DFT results

crystal & space group & system & method & remark & result & experimental value \\
\hline
Mo2S3Se & - & atomically thin sheet, uniaxial strain εxx = -1.5%, x ∥ shortest lattice vector & PBE & - & average electron effective mass 0.54 m_0 & - \\
Zn4SbB3O10 & Cm & on the lattice of Cd4SbB3O10 & PBE & - & average nearest-neighbour interatomic distance 1.590 Å; avg. 1NN shell distance (Zn site) 2.373 Å & - \\
VSe2 & - & atomically thin sheet, strained +1.5% along both in-plane axes & r²SCAN & not the ground state; doubtful & density of states within about 0.2 eV of the Fermi energy 0.457 states/eV per atom; strain energy Es 4.136 meV/atom; mean in-plane stress (σxx + σyy)/2 (negative in compression) 1.308 N/m & - \\
YAgSi & P-62m, #189 & - & AM05 & - & calculated Eg 0.00 eV & - \\
Na2BaMgP2O8 & P-3 & -0.75% biaxial strain in the (0001) plane & HSE06@PBE & - & calculated Eg 6.86 eV & - \\
Na2CrMnO4 & C2/c, #15 & - & r²SCAN & - & magnetic moment 0.00 μ_B/atom & - \\
Dy3Co4Al4 & I-43m, #217 & - & PBE & - & volume per atom 17.6 Å3/atom & - \\
wurtzite CdS & - & - & WC & - & volume per atom 24.5 Å3/atom & volume = 25.12 Å³/atom (diffraction) \\
W2Mo3 & C2/m, #12 & +2% axial strain along [001] at fixed cross-section & PBE & - & density of states within about 0.2 eV of the Fermi energy 0.578 states/eV per atom; strain energy Es 7.774 meV/atom; applied uniaxial stress (σ > 0 for tension) 7.797 GPa & - \\
Fe5Co2Ni3 & P4/mmm & - & LDA & - & magnetic moment 1.35 μ_B/atom & - \\
wurtzite InAs & - & - & PET-MAD-S 1.6 (machine-learned potential) & without LO-TO splitting & ω_max(Γ) 210 cm-1 & InAs (P63mc): highest zone-centre phonon = 217.2 cm⁻¹ (nanostructure, 78 K, Raman scattering) \\
Sn2Si5C2Ge5 & R3m, #160 & - & PET-MAD-S 1.6 (machine-learned potential) & - & min. optical phonon freq. at Γ (imag. as negative) 38.93 cm-1 & - \\
SnGe & R3m, #160 & - & GFN1-xTB (tight binding) & - & volume per atom 28.5 Å3/atom & - \\
Hf2ZrGeO8 & Amm2, #38 & - & PBEsol & - & volume per atom 10.8 Å3/atom & - \\
TiV2Ni9 & R-3m, #166 & - & PBE & - & cell parameter a 5.027 Å; c-axis lattice parameter 18.67 Å & - \\
ilmenite-type MnNiO3 & R-3, #148 & +4.5% axial strain along [1-100] at fixed cross-section & PBE & not the ground state & average nearest-neighbour interatomic distance 1.960 Å; smallest first-neighbour distance of manganese 1.934 Å; largest Mn–ligand distance in the first coordination shell 1.975 Å & - \\